Q: What does PBEsol give for ordered AgTe0.25S1.75 in P1 ((001) biaxial strain, ε = +1.2%)?
A: The calculated E_gap is 1.00 eV.

Task: estimate the HISS result for SrAgO2 in P4/mmm (+1.6% uniaxial strain along [001]).
Answer: calculated E_gap 0.00 eV

Task: estimate the evGW@r2SCAN result for SrSbNO2 in Ima2.
Answer: calculated E_gap 1.39 eV

Task: estimate the PBEsol result for V3TiC4 in Pm-3m.
Answer: calculated E_gap 0.00 eV

Task: estimate the HSE06 result for MnCrCaP2 in I-4m2 ((100) biaxial strain, ε = -3%).
Answer: calculated E_gap 0.00 eV

Q: What does HISS give for Ag2MgBa3 in P4/mmm (using the Ca3MgAg2 cell parameters)?
A: The calculated E_gap is 0.00 eV.

Q: What does vdW-DF-C09 give for In2Ga3Al2P7 in R3m?
A: The calculated E_gap is 0.98 eV.

Task: estimate the HSE06 result for In2Ga2P3As in Cmm2.
Answer: calculated E_gap 1.48 eV

Task: estimate the HSE06 result for Cd2KCsSPo2 in Cm.
Answer: calculated E_gap 1.65 eV

Task: estimate the HSE06 result for CdCsCl3 in P63/mmc (using the FrCdCl3 cell parameters).
Answer: calculated E_gap 5.10 eV
When CdCsCl3 (hexagonal perovskite, P63/mmc) is measured, the optical gap is 5.13 eV (nanostructure, diffuse reflectance UV-vis).

Task: estimate the HSE06 result for Ti2HfBa3O9 in P-3m1.
Answer: calculated E_gap 3.66 eV

Q: What does PBEsol give for Ni2BaP2 in I4/mmm (ε_biax = +3.6% in the (001) plane, all other strains zero)?
A: The calculated E_gap is 0.00 eV.
As measured, unstrained Ni2BaP2 (122 type, I4/mmm) has a band gap of 0 eV (a metal, no gap).

Task: estimate the HSE06 result for AgMoFr2I6 in Fm-3m.
Answer: calculated E_gap 1.59 eV

Q: What does r2SCAN+D3(BJ)-ATM give for tetragonal scheelite VBiO4 in I41/a ((001) biaxial strain, ε = +1%)?
A: The calculated E_gap is 2.40 eV.

Q: What does SCAN+rVV10 give for SmKSe2 in R-3m (at 1 GPa)?
A: The calculated E_gap is 0.00 eV.

Task: estimate the mBEEF result for TaMoN in P4/nmm (using the ZrTaN cell parameters).
Answer: calculated E_gap 0.00 eV